Calculations on Li2CuBr3 in P-3m1 with PBE+D3(BJ) yield a Voigt–Reuss–Hill shear modulus of 18.93 GPa, a VRH-averaged elastic modulus E of 48.79 GPa, a C11 of 64.34 GPa, a C12 of 24.30 GPa and a C13 of 26.76 GPa.

With PBEsol+D3, we obtain for 4H-SiC (-3% biaxial strain parallel to (0001)) a cell volume per atom of 9.8 Å³ per atom. In experiments on unstrained SiC (R3m), the volume is 10.33 Å³/atom (diffraction).

Calculations on TaMo2N3 in P-6m2, hexagonal (-2% [0001] uniaxial strain) with DFT (PBEsol) yield a cell length a of 2.870 Å, a lattice parameter c of 16.76 Å, a crystallographic density D_x of 11.52 g/cm^3, an average nearest-neighbor distance of 2.160 Å, a minimum first-shell distance around N of 2.142 Å and a longest center-to-vertex distance in the N coordination polyhedron of 2.200 Å.

Calculations on Ti3ReS8 in P-6m2, hexagonal with PBE+D3(BJ) (remark: doubtful) yield an electronic density of states near the Fermi level (within about 0.4 eV) of 0.413 states/eV per atom and a spin polarization near the Fermi level of 3.05 %.

Calculations on TlGaOSe in Pmm2, orthorhombic with MACE-MPA-0 (machine-learned potential) yield a formation energy per atom of -0.92 eV/atom.

With DFT (PBEsol), we obtain for ordered CdS0.5Se0.5 in P3m1, trigonal (+1.5% [0001] uniaxial strain) a strain energy E_s of 1.111 meV/atom and a σ (uniaxial, tension positive) of 0.982 GPa.

Calculations on ScBN2 in R-3m, rhombohedral with DFT (PBE) yield a formation energy per atom of -0.19 eV/atom.

With MACE-MPA-0 (machine-learned potential), we obtain for CdMnTe2 in P-3m1, trigonal (-1% [0001] uniaxial strain) a cell volume per atom of 27.1 Å³ per atom.

Calculations on Ni2MnGa in Fm-3m with DFT (PBEsol) yield a bulk modulus of 181 GPa. Experimentally, it has a bulk modulus of 146 GPa (L2_1).

With PET-OMat-S (machine-learned potential), we obtain for ScGaO3 in P63/mmc, hexagonal (-2.4% biaxial strain parallel to (11-20)) a strain energy E_s of 11.04 meV/atom and an average in-plane stress (tensile positive) of -6.374 GPa.

Calculations on HfCo2PdSi4 in Pm, monoclinic (-2.25% biaxial strain parallel to (010)) with DFT (PBE) yield a longest center-to-vertex distance in the Si coordination polyhedron of 3.097 Å and an ε_zz (z normal to the (010) plane) of 3.533 %.

Calculations on HfO2 in Pca21 (+0.8% biaxial strain in the (010) plane) with WC yield a conduction-band effective mass of 1.81 m₀.

Calculations on Ca2BiTaO6 in I4/m, tetragonal (P = 8 GPa) with HSE06@PBE yield a calculated electronic band gap of 3.45 eV.

Calculations on PbCdBr4 in P2/m, monoclinic with rev-vdW-DF2 yield a lowest zone-center optical phonon frequency (negative if imaginary) of 32.10 cm⁻¹.

Calculations on LiMnO2 in C2/m, monoclinic (P = 10 GPa) with DFT (PBEsol) yield a net magnetic moment μ of 0.99 μB/atom.

Calculations on Sr2ScNbO6 in I4/m, tetragonal with DFT (r2SCAN) yield a calculated electronic band gap of 3.51 eV.

Calculations on HfTiNO in R3m, rhombohedral with DFT (PBE) yield a formation energy per atom of -2.11 eV/atom.

With vdW-DF-cx, we obtain for ZrTaSe4 in P-3m1, trigonal (in the ZrPtSe4 lattice) an electronic density of states near the Fermi level (within about 0.2 eV) of 0.506 states/eV per atom.

With HSE06@PBE, we obtain for a freestanding sheet of ordered W0.5Mo0.5S2 a calculated electronic band gap of 2.38 eV.

Calculations on CaMgF4 in Cmmm, orthorhombic (+1.2% [100] uniaxial strain) with DFT (PBE) yield a strain energy E_s of 0.512 meV/atom and a σ (uniaxial, tension positive) of 1.505 GPa.

Calculations on B3N2P in Imm2, orthorhombic (+1.6% [100] uniaxial strain) with PET-OMAD-S (machine-learned potential) yield a cell volume per atom of 7.7 Å³ per atom.

Calculations on VSeTe in P-6m2, hexagonal (in the MoSeTe lattice) with PBE+D3(BJ) yield an electronic density of states near the Fermi level (within about 0.2 eV) of 0.621 states/eV per atom, a spin polarization near the Fermi level of -28.89 % and a largest local magnetic moment (spin contribution) of 0.851 μB.

Calculations on ZrSnS4 in P3m1, trigonal with PBE+D3(BJ) yield a cell volume per atom of 22.4 Å³ per atom.

With DFT (PBEsol), we obtain for CoSi in P63/mmc, hexagonal an electronic DOS g(E_F) of 0.841 states/eV per atom, a mean carrier speed at the Fermi energy of 3.497 10⁵ m/s and an energy relative to the Pmmn phase of 574.1 meV/atom.